Simulation summary

At the PBE level, the point defect $\mathrm{Fe_{Ni}}$ in fcc Ni (1 in 27) shows a lattice constant a of 3.522 Å, a mean distance from the doped site to its 12 nearest neighbours of 2.483 Å and a change in volume per atom of 0.210 %.
According to PBE+D3(BJ), InGaSe$_{2}$ (space group P3m1) has a lattice constant a of 3.896 Å and a lattice constant c of 16.28 Å.
According to PBE, Cd3ZnSe2Te2 (space group Cm) has a lattice constant a of 14.74 Å, a lattice constant b of 4.442 Å, a lattice constant c of 7.730 Å, a density of 5.439 g/cm³, a mean distance to the nearest neighbour of 2.645 Å and a β of the conventional cell of 100.2 °.
According to r2SCAN+D3(BJ), the point defect $\mathrm{Si_{Sb}}$ in paraelectric SbSI (1 in 8) has a lattice constant a of 8.660 Å, a lattice constant b of 4.059 Å, a lattice constant c of 10.29 Å, a mean distance from the doped site to its 3 nearest neighbours of 2.186 Å and a change in volume per atom of 0.063 %.
At the PBE level, Ge$_{5}$STe$_{4}$ (space group Cm) shows a lattice constant a of 7.593 Å, a lattice constant b of 4.151 Å and a lattice constant c of 16.97 Å.
According to PBE, Ga$_{3}$SbAs$_{2}$ (space group P3m1) has a lattice constant a of 4.179 Å, a lattice constant c of 10.24 Å, a density of 5.157 g/cm³, a mean distance to the nearest neighbour of 2.518 Å and a shortest distance between two atoms of 2.482 Å.
At the PBEsol level, NiAgAl$_{2}$ (space group R$\bar{3}$m) shows a lattice constant a of 2.806 Å, a lattice constant c of 24.92 Å, a density of 6.466 g/cm³, a mean distance to the nearest neighbour of 2.547 Å and a shortest distance between two atoms of 2.461 Å.
According to PBEsol, a (100) film of CaSi (about 11 Å thick) has a lattice constant a of 3.864 Å, a lattice constant b of 10.66 Å, a mean distance to the nearest neighbour of 2.724 Å and a height between the outermost atoms of 9.002 Å.
At the PBEsol level, the point defect $\mathrm{Ga_{Zn}}$ in Cs$_{3}$ZnBr$_{5}$ (space group I4/mcm) (1 in 4) shows a lattice constant a of 9.535 Å, a lattice constant c of 15.16 Å, a mean distance from the doped site to its 4 nearest neighbours of 2.551 Å and a change in volume per atom of 1.038 %.
At the r²SCAN level, YAgMg (space group P31m) shows a lattice constant a of 7.099 Å and a lattice constant c of 4.833 Å.
According to PBEsol, HfZrN$_{2}$ (space group P4/mmm) has a lattice constant a of 3.197 Å, a lattice constant c of 4.526 Å, a density of 10.69 g/cm³, a mean distance to the nearest neighbour of 2.260 Å and a shortest distance between two atoms of 2.260 Å.
At the PBE level, InSb (space group Cmcm) shows a lattice constant a of 6.147 Å, a lattice constant b of 6.209 Å and a lattice constant c of 18.54 Å.
According to LDA, P substituting for Si in Ge2SiC (space group R3m) (1 in 7) has a lattice constant a of 3.536 Å, a lattice constant c of 17.80 Å, a mean distance from the doped site to its 4 nearest neighbours of 2.302 Å and a change in volume per atom of -0.144 %.
At the PBE level, the point defect $\mathrm{Ga_{Zn}}$ in MgZnO$_{2}$ (space group R$\bar{3}$m) (under +1% of biaxial strain in the (0001) plane ({111} on the underlying cubic axes), 1 in 7) shows a lattice constant a of 3.072 Å, a lattice constant c of 14.86 Å, a mean distance from the doped site to its 6 nearest neighbours of 2.110 Å and a change in volume per atom of 0.926 %.
At the PBEsol level, the point defect $\mathrm{B_{C}}$ in Nb$_{2}$C (space group P$\bar{3}$m1) (under -1% of biaxial strain in the (0001) plane, 1 in 9) shows a lattice constant a of 3.079 Å, a lattice constant c of 4.986 Å, a mean distance from the doped site to its 6 nearest neighbours of 2.208 Å and a change in volume per atom of 0.220 %.
According to PBE, Mg$_{3}$Cd$_{3}$SeTe$_{5}$ (space group P3m1) has a lattice constant a of 4.577 Å and a lattice constant c of 22.41 Å.
At the PBE level, the point defect $\mathrm{N_{O}}$ (site 3 of 8) in LiCuPO$_{4}$ (space group P$\bar{1}$) (1 in 16) shows a lattice constant a of 5.788 Å, a lattice constant b of 6.077 Å, a lattice constant c of 9.384 Å, a mean distance from the doped site to its nearest neighbour of 1.669 Å and a change in volume per atom of 0.481 %.
According to PBEsol, CdHgZn$_{2}$S$_{4}$ (space group P3m1) has a lattice constant a of 3.942 Å and a lattice constant c of 13.13 Å.
According to PBEsol, InGa3As4 (space group Amm2) has a lattice constant a of 4.092 Å, a lattice constant b of 8.195 Å and a lattice constant c of 11.59 Å.
According to PBEsol, the point defect $\mathrm{Co_{Ni}}$ in CaF2-type NiSi$_{2}$ (6.25% Co) has a lattice constant a of 5.381 Å, a mean distance from the doped site to its 8 nearest neighbours of 2.308 Å and a change in volume per atom of -0.532 %.
According to PBEsol, SrCo$_{2}$Ge$_{2}$ (space group I4/mmm) has a lattice constant a of 3.983 Å, a lattice constant c of 10.71 Å, a density of 6.857 g/cm³, a mean distance to the nearest neighbour of 2.494 Å and a shortest distance between two atoms of 2.321 Å. As measured, it has a = 4.08, c = 10.65 Å.
According to PBE, zinc blende GaAs (space group F$\bar{4}$3m) has a lattice constant a of 5.744 Å. Measurements on it find a = 5.654 Å (zinc blende, 300 K).
At the PBEsol level, the point defect $\mathrm{I_{Te}}$ (3-fold site) in Sb$_{4}$Se$_{3}$Te$_{3}$ (space group P$\bar{1}$) (1 in 9) shows a lattice constant a of 4.169 Å, a lattice constant b of 7.262 Å, a lattice constant c of 10.04 Å, a mean distance from the doped site to its 3 nearest neighbours of 3.170 Å and a change in volume per atom of 2.172 %.
According to r²SCAN, the point defect $\mathrm{Pb_{Cu}}$ in stannite Cu$_{2}$ZnGeSe$_{4}$ (space group I$\bar{4}$2m) (25% Pb) has a lattice constant a of 5.771 Å, a lattice constant c of 11.61 Å, a mean distance from the doped site to its 4 nearest neighbours of 2.874 Å and a change in volume per atom of 10.89 %.